Calculated properties

Calculations on Te_S in SrLa2S2F4 (#139) (1 out of 8) with DD-r2SCANH yield a calculated maximum gap around the Fermi energy of 3.238 eV and a calculated HOMO-LUMO gap of 3.238 eV.

With HSE03, we obtain for V_As^{×} in In2PAs (#156) (cell size N_atoms = 36) a calculated maximum gap around the Fermi energy of 0.635 eV, a net spin magnetic moment per cell of 1 μB and a largest local spin magnetic moment μ_spin of 0.043 μB.

Calculations on MgCu2SiS4 (Pmn21) with hybrid DFT (HSE06) yield a calculated maximum gap around the Fermi energy of 3.121 eV and a calculated HOMO-LUMO gap of 3.121 eV. In the lab, it shows a band gap of 3.2 eV (orthorhombic).

Calculations on V_S^{×} in Zn4S2SeTe (#115) (cell size N_atoms = 32) with DFT (LDA) yield a calculated maximum gap around the Fermi energy of 1.051 eV and a calculated HOMO-LUMO gap of 1.051 eV.

Calculations on Ag_Cu in Cu3N (#221) (1 out of 24) with hybrid DFT (HSE06) yield a calculated maximum gap around the Fermi energy of 0.895 eV and a calculated HOMO-LUMO gap of 0.895 eV. Measurements on undoped Cu3N (anti-ReO3, Pm-3m) find an optical gap of 1.92 eV (UV-vis absorption).

Calculations on As substituting for Se (site 1 of 4) in PbCd3Se4 (Pm) (12.5% As) with hybrid DFT (HSE06) yield a calculated maximum gap around the Fermi energy of 0.569 eV and a calculated HOMO-LUMO gap of 0.000 eV.

Calculations on V_O^{×} (site 3 of 5) in MgSn2O5 (#36) (cell size N_atoms = 32) with RS-DDH yield a calculated maximum gap around the Fermi energy of 3.182 eV and a calculated HOMO-LUMO gap of 3.182 eV.

With hybrid DFT (HSE06), we obtain for Se_As in Sr2SbSnAs (#2) (1 out of 6) a calculated maximum gap around the Fermi energy of 0.608 eV and a calculated HOMO-LUMO gap of 0.000 eV.

Calculations on monoclinic LaVO4 with HISS yield a calculated maximum gap around the Fermi energy of 6.104 eV and a calculated HOMO-LUMO gap of 6.104 eV. As measured, it has a band gap of 3.5 eV (monoclinic monazite, powder).

With hybrid DFT (HSE06), we obtain for Mg substituting for Ag in Cs3Ag3P2 (R-3m) (1 in 12) a calculated maximum gap around the Fermi energy of 1.940 eV and a calculated HOMO-LUMO gap of 0.000 eV.

Calculations on MgCd2HgS4 (Pm) with hybrid DFT (HSE06) yield a calculated maximum gap around the Fermi energy of 2.069 eV and a calculated HOMO-LUMO gap of 2.069 eV.

With DD-RSH-CAM, we obtain for LiO2 (#14) a calculated maximum gap around the Fermi energy of 3.762 eV and a calculated HOMO-LUMO gap of 3.762 eV.

Calculations on In_Ti in vacancy-ordered double perovskite Rb2TiBr6 (1 out of 4) with hybrid DFT (HSE06) (remark: doubtful: the moment doesn't fit the electron count, so bands are partly filled on this k-mesh) yield a calculated maximum gap around the Fermi energy of 2.522 eV, a calculated HOMO-LUMO gap of 0.000 eV, a net spin magnetic moment per cell of 0.500 μB and a largest local spin magnetic moment μ_spin of 0.042 μB.

Calculations on N_O (next to 2 Ge and 1 Pd) in a sheet of Pd2GeO6 (1 out of 30) with HISS yield a calculated maximum gap around the Fermi energy of 4.107 eV, a calculated HOMO-LUMO gap of 4.107 eV, a net spin magnetic moment per cell of 1 μB and a largest local spin magnetic moment μ_spin of 0.743 μB.

With GW (G₀W₀@r2SCAN), we obtain for γ-Li3PS4 a calculated maximum gap around the Fermi energy of 4.910 eV and a calculated HOMO-LUMO gap of 4.910 eV.

Calculations on V_Se^{×} (site 2 of 8) in Cd7ZnSe8 (#8) (cell size N_atoms = 32) with hybrid DFT (HSE06) yield a calculated maximum gap around the Fermi energy of 1.846 eV and a calculated HOMO-LUMO gap of 1.846 eV.

With rVV10, we obtain for S_i^{×} in HfTiS4 (#11) (cell size N_atoms = 36) a calculated maximum gap around the Fermi energy of 0.499 eV and a calculated HOMO-LUMO gap of 0.499 eV.

With DFT (PBEsol), we obtain for Cl_O (site 2 of 3) in double perovskite Sr2ScNbO6 (#14) (1 out of 24) (remark: doubtful: the cells may differ in a second way, such as a distortion that only some of them made, so their differences needn't come from the stated change) a calculated maximum gap around the Fermi energy of 2.982 eV.

Calculations on V_Lu^{×} in LiLuNiGe (#216) (cell size N_atoms = 32) with OFR2 yield a calculated maximum gap around the Fermi energy of 0.265 eV and a calculated HOMO-LUMO gap of 0.000 eV.

Calculations on a neutral Rb vacancy (site 1 of 3) in Rb3BiF6 (R3) (30-atom cell) with DD-RSH-CAM (remark: doubtful) yield a calculated maximum gap around the Fermi energy of 4.727 eV.

Calculations on V_Te^{×} (next to 4 Cd) in Cd3Hg2Se2Te3 (#8) (cell size N_atoms = 30) with vdW-DF2 yield a calculated maximum gap around the Fermi energy of 0.767 eV and a calculated HOMO-LUMO gap of 0.767 eV.

With SCAN, we obtain for Cs substituting for K in KNaTa2O6 (Fm-3m) (1 in 4) a calculated maximum gap around the Fermi energy of 2.570 eV and a calculated HOMO-LUMO gap of 2.570 eV.

With WC, we obtain for powellite (CaMoO4) a calculated maximum gap around the Fermi energy of 3.379 eV and a calculated HOMO-LUMO gap of 3.379 eV. In experiments on CaMoO4 (I41/a), the band gap is 3.87 eV (powder, optical band gap).

With PBEsol0, we obtain for Sn4S3Se4Te (#6) a calculated maximum gap around the Fermi energy of 0.845 eV and a calculated HOMO-LUMO gap of 0.845 eV.

Calculations on Bi_Si in zircon-type ZrSiO4 (1 out of 8) with hybrid DFT (HSE06) yield a calculated maximum gap around the Fermi energy of 2.558 eV, a calculated HOMO-LUMO gap of 1.567 eV, a net spin magnetic moment per cell of 1 μB and a largest local spin magnetic moment μ_spin of 0.175 μB. Experiment gives undoped ZrSiO4 (body-centred tetragonal, I41/amd) a band gap of 6.5 eV (approximate).

With DD-RSH-CAM, we obtain for GaAl5P3Sb3 (#25) a calculated maximum gap around the Fermi energy of 0.824 eV and a calculated HOMO-LUMO gap of 0.824 eV.

Calculations on KTl (#64) with DFT (r2SCAN) yield a calculated maximum gap around the Fermi energy of 0.283 eV and a calculated HOMO-LUMO gap of 0.283 eV.

With hybrid DFT (HSE06), we obtain for Sn_Bi (next to 3 Se and 3 Te) in BiSbSeTe2 (#8) (1 out of 6) a calculated maximum gap around the Fermi energy of 0.536 eV and a calculated HOMO-LUMO gap of 0.000 eV.

Calculations on V_Tl^{×} in RbTlClBr (#123) (cell size N_atoms = 32) with DFT (PBEsol) yield a calculated maximum gap around the Fermi energy of 2.869 eV and a calculated HOMO-LUMO gap of 0.000 eV.

With DD-PBE0, we obtain for a neutral Li vacancy in Na2LiRhH6 (Fm-3m) (40-atom cell) a calculated maximum gap around the Fermi energy of 3.266 eV, a calculated HOMO-LUMO gap of 0.000 eV, a net spin magnetic moment per cell of 1 μB and a largest local spin magnetic moment μ_spin of 0.070 μB.

Calculations on V_O^{×} (site 1 of 4) in NaCu2H2Se2O10 (#12) (cell size N_atoms = 34) with hybrid DFT (HSE06) (remark: doubtful: a hybrid seldom loses a moment, so this one has probably kept a false state from its start) yield a calculated maximum gap around the Fermi energy of 1.147 eV, a calculated HOMO-LUMO gap of 0.536 eV, a net spin magnetic moment per cell of 0.006 μB and a largest local spin magnetic moment μ_spin of 0.500 μB.

With hybrid DFT (HSE06), we obtain for c-Zr3N4 a calculated maximum gap around the Fermi energy of 1.566 eV and a calculated HOMO-LUMO gap of 1.566 eV. Experimentally, it has a band gap of 1.6 eV (cubic (c-Zr3N4)).